Simulation summary

ordered BBr1.5I1.5 [Pm, No. 6], pressurized to 6 GPa; r2SCAN+D3(BJ); cell volume per atom: 25.9 Å3/atom
Nb2Co2In [P4/mbm], +3% uniaxial strain along [100]; SevenNet-0 (machine-learned potential); cell volume per atom: 15.6 Å3/atom
SnIn2MgAs4 [Fmm2, No. 42]; HSE06 hybrid DFT; cell volume per atom: 28.0 Å3/atom
In5AlN3P3 [P3m1]; DFT (PBEsol); cell volume per atom: 19.2 Å3/atom
Bi2Si3O9 [P63/m], at 8 GPa; PET-MAD-S 1.6+D3(BJ) (machine-learned potential); cell volume per atom: 12.3 Å3/atom
SnRh2Ba [Pmmn, No. 59]; HSE06 hybrid DFT; cell volume per atom: 24.1 Å3/atom
C4H2N2O4 [P21/c], at 1.5 GPa; rVV10; cell volume per atom: 9.2 Å3/atom; vs measured: C4H2N2O4 (P21/c) at ambient pressure: volume 10.12 Å³/atom (293 K, diffraction)
Pb4SSeTe2 [C2, No. 5]; PET-OMAD-S (machine-learned potential); cell volume per atom: 30.5 Å3/atom
VTiCSi [P-3m1, No. 164], under uniaxial strain of -0.8% in the [0001] direction; PET-OMAD-S (machine-learned potential); cell volume per atom: 11.8 Å3/atom
face-centered cubic Rn; rVV10; cell volume per atom: 59.0 Å3/atom
NiNbSi3 [Cmmm, No. 65]; r2SCAN meta-GGA; cell volume per atom: 14.2 Å3/atom
RhPd [I41/amd], +3% uniaxial strain along [001]; DFT (PBEsol); cell volume per atom: 14.1 Å3/atom
W3Sr2O8 [C2/m, No. 12], under biaxial strain of -3.6% in the (010) plane; r2SCAN meta-GGA; cell volume per atom: 12.8 Å3/atom
Co2USi2 [P4/nmm, No. 129]; r2SCAN meta-GGA (remark: doubtful: the cell isn't fully relaxed); cell volume per atom: 14.3 Å3/atom
MgZnO2 [Pna21]; MACE-MPA-0 (machine-learned potential); cell volume per atom: 12.2 Å3/atom
ε-Co [P4132, No. 213], under biaxial strain of -3% in the (110) plane; EAM (force field); cell volume per atom: 11.3 Å3/atom; vs measured: unstrained Co (Fm-3m): volume 11.13 Å³/atom (diffraction)
ordered InBr0.8I0.2 [C2/m, No. 12]; SevenNet-l3i5 (machine-learned potential); cell volume per atom: 39.8 Å3/atom
In5BP3Sb3 [P3m1, No. 156]; MACE-MPA-0 (machine-learned potential); cell volume per atom: 28.7 Å3/atom
AlN [Fm-3m], -2% uniaxial strain along [110]; DFT-LDA; cell volume per atom: 7.9 Å3/atom; vs measured: unstrained AlN (P63mc): volume 10.43 Å³/atom (diffraction)
MoSrPO2 [P4/mmm, No. 123], pressurized to 4 GPa; r2SCAN meta-GGA; cell volume per atom: 15.3 Å3/atom
InCu7 [Fm-3m, No. 225]; HSE06 hybrid DFT; cell volume per atom: 13.2 Å3/atom
Hf3Se4Te2 [C2/m], at 1 GPa; rev-vdW-DF2; cell volume per atom: 25.9 Å3/atom
PbMgSSe [R3m, No. 160], under uniaxial strain of -1.2% in the [0001] direction; PET-OMat-S (machine-learned potential); cell volume per atom: 23.7 Å3/atom
Ga6Al2Y [P6/mmm, No. 191]; r2SCAN-L; cell volume per atom: 18.5 Å3/atom
GaScYLaC [Pmmm, No. 47], under biaxial strain of -1.6% in the (001) plane; r2SCAN meta-GGA; cell volume per atom: 22.4 Å3/atom
Mn2Pt [P-3m1], at 20 GPa; PET-OMat-S (machine-learned potential); cell volume per atom: 12.5 Å3/atom
In2Cu9Ge [P4/mmm, No. 123]; r2SCAN meta-GGA; cell volume per atom: 13.3 Å3/atom
Ti4TaAl5 [P4/mmm]; EAM (force field) (remark: doubtful: it relaxed to a cell whose proportions differ from the given one's by over 8%); cell volume per atom: 17.5 Å3/atom
H8TiN2F6 [P-3m1, No. 164], pressurized to 3 GPa; HSE06+D3; cell volume per atom: 7.7 Å3/atom; vs measured: H8TiN2F6 (P-3m1) at ambient pressure: volume 8.39 Å³/atom (diffraction)
NbGeAs [P4/nmm]; HSE06 hybrid DFT; cell volume per atom: 16.7 Å3/atom
Ru2GdSi2 [I4/mmm, No. 139]; HISS; cell volume per atom: 16.5 Å3/atom
IrMoTaMn [F-43m, No. 216]; WC; cell volume per atom: 14.9 Å3/atom